[r2SCAN+D4] FrLi3Al8Sb4Te8 [P1, triclinic]: bulk modulus = 37 GPa
[DFT-r2SCAN] vanadium palladium nitride V2Pd2N [R-3m, rhombohedral]: bulk modulus = 183 GPa
[r2SCAN+rVV10] InSb2Se3S3 [Cm]: bulk modulus = 32 GPa
[DFT-r2SCAN] tantalum chromium silicide Ta4CrSi3 [I4/mcm, tetragonal]: bulk modulus = 206 GPa
[DFT-r2SCAN] Li18CaMg2Hf6Zr6N24 [C2/m, monoclinic]: bulk modulus = 152 GPa
[DFT-r2SCAN] BiSc2O2 [I4/mmm]: bulk modulus = 86 GPa
[r2SCAN+rVV10] cesium sodium arsenide Cs2NaAs [Cmcm, orthorhombic]: bulk modulus = 13 GPa
[r2SCAN+rVV10] cadmium rhodium sulfide CdRh2S4 [Fd-3m, cubic]: bulk modulus = 114 GPa
[DFT-r2SCAN] calcium indium arsenide CaIn2As2 [P63/mmc, hexagonal]: bulk modulus = 53 GPa
[DFT-r2SCAN] Mn2FeRh4Sn intermetallic [Pmmn, orthorhombic]: bulk modulus = 196 GPa
[r2SCAN+rVV10] LiZnIn7Te8 [R3m]: bulk modulus = 24 GPa
[DFT-r2SCAN] Ta3NbMn4Co8Sb8 [R3m, rhombohedral]: bulk modulus = 142 GPa
[DFT-r2SCAN] dibarium germanate [C2/m, monoclinic]: bulk modulus = 77 GPa
[DFT-r2SCAN] erbium manganese silicide ErMn2Si2 [I4/mmm, tetragonal]: bulk modulus = 133 GPa
[r2SCAN+U] CaNdNiTaO6 [P-1, triclinic]: bulk modulus = 169 GPa
[r2SCAN+U] orthorhombic chromium(III) molybdate: bulk modulus = 43 GPa; vs observed: Cr2Mo3O12 (monoclinic P2_1/a (alpha), P21/c): bulk modulus = 28.7 GPa (high-pressure synchrotron powder XRD)
[r2SCAN+rVV10] Zn15PtTe16 [I-42m]: bulk modulus = 53 GPa
[DFT-r2SCAN] NbPd17Au7Zn11Al12 [P3m1, trigonal]: bulk modulus = 157 GPa
[DFT-PBEsol] silver tantalate [R-3c, rhombohedral]: bulk modulus = 197 GPa
[r2SCAN+rVV10] yttrium tantalum nitride Y4TaN5 [I4, tetragonal]: bulk modulus = 171 GPa
[DFT-r2SCAN] potassium gold telluride K2Au3Te3 [P-62m, hexagonal]: bulk modulus = 28 GPa
[r2SCAN+rVV10] ikunolite (Bi4S3): bulk modulus = 37 GPa
[DFT-r2SCAN] platinum gallium aluminum germanide Pt8GaAlGe6 [Pm, monoclinic]: bulk modulus = 164 GPa
[r2SCAN+rVV10] RbKMgSiTe2Se2 [Cmm2]: bulk modulus = 23 GPa